| Formula | Space group | Method | V/N [Å3/atom] | experimental value |
|---|---|---|---|---|
| GeH3Cl | No. 36 | rev-vdW-DF2 | 16 | - |
| BaSnSb2 | No. 11 | r²SCAN+rVV10 | 34 | - |
| Mg6Cu16Si7 | Fm-3m | r2SCAN | 13 | volume 13.63 Å³/atom (diffraction) |
| Sr3CaO4 | No. 65 | r2SCAN | 16 | - |
| LiTlPbO4 | No. 74 | HSE06 | 14 | - |
| CaC2-III | C2/m | r²SCAN+rVV10 | 16 | CaC2 (P-1): volume 16.32 Å³/atom (diffraction) |
| SmAg3Te3 | R-3 | r²SCAN+rVV10 | 27 | - |
| Rb2W2O7 | No. 14 | r2SCAN | 15 | - |
| Zn2As2O7 | C2/m | r2SCAN | 12 | Zn2As2O7 (C2/c): volume 12.13 Å³/atom (240 K, diffraction) |
| MgAl2Se2S2 | No. 166 | r²SCAN+rVV10 | 22 | - |
| La6Pt4Bi | No. 63 | r2SCAN | 30 | - |
| MnVO4 | Imma | r2SCAN | 10 | - |